Computed values

At the DFT-r2SCAN level, LaNbO (#2) shows a computed band gap of 0.00 eV.
According to DFT-HSE06, BeCN2 (#119) has a computed band gap of 5.01 eV.
At the DFT-r2SCAN level, NTa4 (#70) (spin-restricted) shows a computed band gap of 0.00 eV.
At the r2SCAN+U+rVV10 level, AuCl6V (#14) shows a computed band gap of 1.21 eV.
As measured, MgSiO3 (enstatite, Pbca) has a band gap of 8.8 eV (300 K, normal-incidence specular reflectance). According to DFT-r2SCAN, MgSiO3 (magnesium metasilicate) (#15) has a computed band gap of 5.02 eV.
At the HSE06 with spin-orbit coupling level, antiperovskite BiCa3N (#221) shows a computed band gap of 0.63 eV.
At the DFT-r2SCAN level, HfLa3LiO9Ti (#2) shows a computed band gap of 3.98 eV.
At the r2SCAN+rVV10 level, Mn2S5Sc2 (#12) shows a computed band gap of 1.19 eV.
According to DFT-HSE06, AcS2 (#14) has a computed band gap of 1.78 eV.
At the r2SCAN+rVV10 level, O7SbTa2 (#15) shows a computed band gap of 1.95 eV.
At the r2SCANh level, O4SiV2 (#227) shows a computed band gap of 2.79 eV.
In the lab, V2O5 (orthorhombic alpha-V2O5, Pmmn) shows an optical gap of 2.47 eV (powder, UV-Vis absorption). According to DFT-HSE06, β-vanadium pentoxide has a computed band gap of 2.89 eV.
At the DFT-HSE06 level, CaBeSi (P4/nmm) shows a computed band gap of 0.00 eV.
At the DFT-HSE06 level, Bi2Mg8Te5 (#5) shows a computed band gap of 2.21 eV.
According to DFT-r2SCAN, CaO2Si (#74) has a computed band gap of 0.26 eV.
According to DFT-r2SCAN, BaPd3Si5 (#38) has a computed band gap of 0.00 eV.
According to r2SCAN+U, ZrTiO3 (Pbca) has a computed band gap of 1.05 eV.
At the DFT-r2SCAN level, ScTiNbO6 (Pmmn) (no spin) shows a computed band gap of 2.61 eV.
Experiment gives In0.6Al0.4N (alloy, P63mc) an optical gap of 2.3 eV (film, 298 K, apparent gap, high residual carrier concentration, optical transmittance). At the DFT-r2SCAN level, ordered In0.6Al0.4N (#33) shows a computed band gap of 0.58 eV.
At the DFT-r2SCAN level, Ga3LuO6 (#33) shows a computed band gap of 3.49 eV.
According to DFT-r2SCAN, Al2MnZn (#123) has a computed band gap of 0.00 eV.
According to DFT-r2SCAN, CoSi2Sn (#59) has a computed band gap of 0.00 eV.
At the DFT-r2SCAN level, B2Fe8MgTh (#191) shows a computed band gap of 0.00 eV.
According to r2SCAN+rVV10, Bi5LaMn2Sn (#156) has a computed band gap of 0.00 eV.
According to DFT-r2SCAN, Ca3Sb (#129) has a computed band gap of 0.00 eV.
According to DFT-HSE06, Cr2O9W2 (#15) has a computed band gap of 1.53 eV.
According to DFT-r2SCAN, Zr3TiO6 (R3) has a computed band gap of 0.00 eV.
At the r2SCAN+rVV10 level, BFeSe3 (#148) shows a computed band gap of 0.39 eV.
According to r2SCAN+U+rVV10, F12Mn7S (#1) has a computed band gap of 2.95 eV.
At the DFT-HSE06 level, SiCN2 (Pmn21) shows a computed band gap of 2.73 eV.
According to r2SCAN+rVV10, AuGe2RhS6 (#60) has a computed band gap of 0.00 eV.
Experimentally, In2S5Zn2 (R3m) has a band gap of 2.65 eV (IIIa, 77 K, direct, E perpendicular to c, reflection). At the DFT-HSE06 level, In2S5Zn2 (#160) shows a computed band gap of 0.81 eV.